DFT results

Tl₅AuO₂Se in P4/mmm, in the unit cell of Cs₅AuO₂Se | r²SCAN | mean distance to the nearest neighbour: 2.744 Å | mean distance from the Tl site to its 2 nearest neighbours: 2.961 Å
In₃Al₃As₄P₂ in Cm | r²SCAN | hole mass (harmonic mean over directions): 0.252 m_e
double perovskite barium iron molybdate in Fm3̄m, ε_biax = -0.8% in the (110) plane | r²SCAN | volume: 13.0 Å³ per atom [experiment: unstrained Ba2FeMoO6 (Fm-3m): volume = 13.13 Å³/atom (diffraction)]
TiNiCu2 in P4/nmm | r²SCAN | volume: 12.4 Å³ per atom
Hf5CoZn4 in P4/mmm | HSE | energy of formation: -0.14 eV per atom
ordered Mg₀.₅Cd₀.₅Se in Amm2 | SOGGA | volume: 27.8 Å³ per atom
BaNiBiO₆ in P312 | r²SCAN | density: 6.012 g/cm³ | mean distance to the nearest neighbour: 1.981 Å | lattice constant a: 5.251 Å | lattice constant c: 5.795 Å | mean distance from the Ni site to its 6 nearest neighbours: 1.863 Å
SrCuSb in P6₃/mmc | HSE | theoretical band gap: 0.41 eV
Co₃Pt₂ in P3̄m1, ε_biax = -0.75% in the (0001) plane | GGA-PBEsol (remark: doubtful) | net moment: 1.08 μB per atom
gamma titanium aluminide | EAM (force field) | lowest optical phonon at the zone centre (negative if imaginary): 161.1 cm⁻¹
lutetium nickelate in Pnma, +2.25% [010]/[100] shear strain | GGA-PBEsol | density of states within about 0.4 eV of the Fermi level: 0.308 states/eV per atom | spin polarisation near the Fermi level: 2.52 % | largest spin moment on one atom: 0.631 μB | energy relative to the unstrained cell: 1.700 meV/atom | shear stress: 2.409 GPa [experiment: LuNiO3 (Pnma): ordered moment = 1.4 μB (for Ni, the larger of two Ni sites' moments, at 2 K, by neutron diffraction, on a powder)]
Sc₂O in P3̄m1 | LDA | theoretical band gap: 0.00 eV
In5PAs4 in Imm2 | vdW-DF-cx | theoretical band gap: 0.00 eV
silane in I4̄3m | r2SCAN+D3(BJ) | theoretical smallest direct gap: 7.428 eV
Ca₄BiSe₂Cl in I4/mmm | LDA | theoretical smallest direct gap: 1.069 eV
Mn₅CoNi in R3m, ε_biax = -1% in the (0001) plane | r²SCAN | density of states within about 0.2 eV of the Fermi level: 1.328 states/eV per atom | energy relative to the unstrained cell: 4.169 meV/atom | mean in-plane stress, positive in tension: -6.807 GPa
Al₂TeSe₂ in P1 | PET-OMat-S (machine-learned potential) | energy of formation: -0.70 eV per atom
ordered GeS₀.₂₅Se₀.₇₅ in Pm, uniaxially strained by +2% along [010] | r2SCAN+rVV10 | longest distance from Se to its first shell of neighbours: 2.569 Å | mean transverse strain: -0.896 %
Hf2Ti2Mn3Ir in Pmmm, +1.6% biaxial strain in the (100) plane | BEEF-vdW | net moment: 0.14 μB per atom
In₃BN₂As₂ in Cm | MS1 (remark: doubtful: it includes the strain energy of another functional's geometry) | energy of formation: 0.11 eV per atom
tetragonal rutile tin dioxide, -2.25% biaxial (100) strain at constant perpendicular cell length | LDA | mean electron mass: 0.23 electron masses [experiment: unstrained SnO2 (P42/mnm): electron mass = 0.3 m_e (density-of-states)]
In₂GaTe₂S in P4mm | TM | reflectance at 589 nm: 34.01 % | refractive index at 589 nm: 3.026 | extinction coefficient at 589 nm: 1.461 | refractive index at 193 nm: 1.032 | extinction coefficient at 193 nm: 1.992
BaSnCuSe3 in P21/m, -1% biaxial strain in the (010) plane | r²SCAN | density of states within about 0.4 eV of the Fermi level: 0.417 states/eV per atom | energy relative to the unstrained cell: 1.035 meV/atom | mean in-plane stress, positive in tension: -0.709 GPa
C₁₈H₁₀Cl₂N₂O₄ in P2₁/c | PET-OMAD-S+D3(BJ) (machine-learned potential) | lowest optical phonon at the zone centre (negative if imaginary): 36.43 cm⁻¹
Sc₂SbBi in R3̄m | HSE | density of states within about 0.2 eV of the Fermi level: 0.123 states/eV per atom
C3Se8 in P-1 | PET-OMat-S+D3(BJ) (machine-learned potential) | shear modulus (Hill average): 8.36 GPa | Young's modulus (Hill average): 21.53 GPa | Poisson's ratio (Hill average): 0.287
RuPt₃ in P4/nmm | BEEF-vdW | density of states within about 0.2 eV of the Fermi level: 1.391 states/eV per atom
MgNbRuAl in F4̄3m | vdW-DF | mean electron mass: 0.31 electron masses
Pt₇Al in Fm3̄m, under 6 GPa pressure | GGA-PBEsol (remark: doubtful) | density of states within about 0.2 eV of the Fermi level: 1.031 states/eV per atom
ordered In₀.₈Al₀.₂P₀.₂Sb₀.₈ in R3m | PET-OMat-S (machine-learned potential) | elastic constant C44: 17.93 GPa | Poisson's ratio (Hill average): 0.297 | Vickers hardness (empirical estimate): 2.920 GPa | longitudinal speed of sound in a polycrystal: 3.651 km/s | transverse speed of sound in a polycrystal: 1.960 km/s | elastic Debye temperature: 202.9 K
FeGeOS in P4/nmm | PBEsol+DMFT | largest lasting moment of a d shell in the paramagnet: 2.948 μB | largest instantaneous moment of a d shell: 3.089 μB
Rb₂TeAt₆ in I4/m | OFR2 (remark: doubtful) | hole mass (harmonic mean over directions): 0.819 m_e